First-principles data

According to DFT (PBEsol), 3C-silicon carbide (space group F-43m) has a cell volume per atom of 10.3 Å³ per atom. In experiments on it, the volume is 10.35 Å³/atom (diffraction).
According to DFT (PBEsol), InGaO3 (space group R3c) has a cell volume per atom of 11.1 Å³ per atom. Measurements on InGaO3 (P63/mmc) find a volume of 11.42 Å³/atom (diffraction).
At the PET-MAD-S 1.6 (machine-learned potential) level, Cd3Hg2Te5 (space group I-4m2) shows a cell volume per atom of 35.3 Å³ per atom.
According to PBE+D3(BJ), Zn2Cd2Mg2SO5 (space group Cm) has a cell volume per atom of 14.9 Å³ per atom.
At the DFT (PBE) level, NiCoSi2 (space group Pmm2) shows a cell volume per atom of 11.5 Å³ per atom.
At the PET-OMat-S (machine-learned potential) level, HfTa2C3 (space group Cmcm) shows a cell volume per atom of 11.6 Å³ per atom.
According to PET-OMAD-S+D3(BJ) (machine-learned potential), beta-MgCl2 (space group P-3m1) has a cell volume per atom of 20.9 Å³ per atom. As measured, it has a volume of 22.68 Å³/atom (diffraction).
According to r2SCAN+rVV10, NbSb2O3 (space group P4/mmm) has a cell volume per atom of 15.1 Å³ per atom.
At the SevenNet-0 (machine-learned potential) level, magnesium phosphide (space group P-3m1) shows a cell volume per atom of 19.6 Å³ per atom. In the lab, Mg3P2 (Pn-3m) shows a volume of 20.75 Å³/atom (diffraction).
At the r2SCAN+rVV10 level, boron nitride (space group P-6m2) shows a cell volume per atom of 8.7 Å³ per atom. As measured, BN (F-43m) has a volume of 5.91 Å³/atom (diffraction).
According to CHGNet 0.3.0 (machine-learned potential), Fe3Mo (space group P63/mmc) has a cell volume per atom of 11.8 Å³ per atom.
At the DFT (PBEsol) level, Nb2SrBa3O9 (space group P-3m1) shows a cell volume per atom of 15.5 Å³ per atom. Experiment gives Nb2SrBa3O9 (P63/mmc) a volume of 16.33 Å³/atom (diffraction).
According to PET-MAD-S 1.6 (machine-learned potential), Re2AlB2 (space group Cmmm) has a cell volume per atom of 10.5 Å³ per atom.
At the PBE+D4 level, InSe (space group R3m) shows a cell volume per atom of 29.5 Å³ per atom.
According to r2SCAN meta-GGA, Mg3CaTe8 (space group R-3) has a cell volume per atom of 31.1 Å³ per atom.
According to SevenNet-0 (machine-learned potential), ordered Ge0.25Sn0.25Si0.5O2 (space group Pmmm) has a cell volume per atom of 9.6 Å³ per atom.